First-principles data

Formula, Space group, Case, Theory, Remark, Result, lab value
CaIn, Pm-3m, -2% uniaxial strain along [111], GGA-PBE, -, density of states N(E) averaged over approximately E_F ± 0.2 eV 0.494 states/eV per atom; mean Fermi speed 8.758 10⁵ m/s; E_strained − E_unstrained 2.971 meV per atom; uniaxial tensile stress (negative in compression) -1.688 GPa, -
cuprite-type Ag2O, -, +1.6% axial strain along [110] at fixed cross-section, PET-OMat-S (machine-learned potential), -, E_strained − E_unstrained 1.084 meV per atom; uniaxial tensile stress (negative in compression) 1.163 GPa, -
MnCoPtNi, "Imma, #74", biaxially strained by -1% in the (001) plane, WC, -, density of states N(E) averaged over approximately E_F ± 0.2 eV 1.242 states/eV per atom; spin polarisation in the vicinity of the Fermi level 18.92 %; largest on-site spin moment 2.856 Bohr magnetons, -
smithsonite (ZnCO3), "R-3c, #167", biaxially strained by -1.5% in the (10-10) plane, mBJ, -, calculated smallest direct gap 6.719 eV, -
rock-salt CdS, "Fm-3m, #225", -, AM05, -, V/N 19.8 Å³ per atom, CdS (F-43m): volume = 24.81 Å³/atom (diffraction)
CaLi2Si2, I4/mmm, at 6 GPa, r²SCAN, -, calculated E_gap 0.00 eV, -
HgZnSeTe, "R3m, #160", -2% uniaxial deformation along [0001], Stillinger-Weber (force field), without LO-TO splitting, ω_max(Γ) 293 cm^-1, -
TiTa2NbC4, "P2/m, #10", -, r²SCAN, -, calculated E_gap 0.00 eV, -